Bi4Te3Se3, neutral Te-on-Se antisite (3-fold site) in a sheet, 20-atom cell by RPBE+D3 (remark: doubtful) => EA 4.6 eV
vacancy-ordered double perovskite Cs2PbCl6 [Fm-3m], (111) surface, 12.5 Å film by PBE0@PBE => EA 5.0 eV
In2GaAs2Sb [Imm2], (100) surface, 8.6 Å film by DFT (r2SCAN) => EA 3.8 eV
ordered Cd0.5Zn0.5ClBr [Cm], freestanding sheet, 2 layers by r2SCAN+D3(BJ) => EA 3.5 eV
chalcopyrite CuGaSe2, (110) surface, 7.9 Å film by DFT (PBE) => EA 3.9 eV [lab value: CuGaSe2 (I-42d): electron affinity 4 eV]
rock-salt BaO, (110) surface, 7.8 Å film by HSE06@PBE => EA 1.0 eV [lab value: BaO (Fm-3m): electron affinity 1 eV (single crystal, approximate value, optical)]
CdTiBr6, freestanding sheet by HSE03 => EA 5.2 eV
ordered AlP0.25As0.5Sb0.25 [Cm], (010) surface, 10.2 Å film by DFT (r2SCAN) => EA 4.5 eV
Cs2GeCl6 [Fm-3m], (111) surface, 22.8 Å film by DFT (LDA) => EA 4.7 eV
rock-salt NaBr [Fm-3m], (110) surface, 4.2 Å film by DFT (r2SCAN) => EA 1.8 eV [lab value: NaBr (Fm-3m): electron affinity 0.4 eV (experimental parameter quoted from the review by Poole et al.)]
ordered In0.5Ga0.5Se0.5Te0.5, freestanding sheet by DFT (PBE) (remark: doubtful) => EA 3.9 eV
TiSiN2O [Cc], (010) surface, 11.6 Å film by DFT (r2SCAN) => EA 3.2 eV
Al3PAs2 [I-4m2], (100) surface, 4.0 Å film by PBE+D3 => EA 3.7 eV
RbLi2H3 [P-3m1], (11-20) surface, 5.0 Å film by hybrid DFT (HSE06) (remark: doubtful: the cells may differ in a second way, such as a distortion that only some of them made, so their differences needn't come from the stated change) => EA 1.0 eV
SnGeS2Se2 [Pm], sheet, 2 layers by DFT (LDA) (remark: doubtful) => EA 5.8 eV
1T-SnSe2, freestanding sheet, 2 layers by r2SCAN+D3(BJ) => EA 5.3 eV [lab value: SnSe2 (P-3m1): electron affinity 5.18 eV (n-type)]